AgIn2Sn2 (space group Fmm2)
functional: GGA-PBEsol
lattice constant a: 3.548 Å
lattice constant b: 5.320 Å
lattice constant c: 25.43 Å
density: 7.955 g/cm³
mean distance to the nearest neighbour: 3.001 Å

ScNbO4 (space group Cmmm)
functional: r²SCAN
computed band gap: 2.52 eV
experimental value: ScNbO4 (monoclinic wolframite-type, P2/c): band gap = 4.8 eV (powder, UV-vis diffuse reflectance)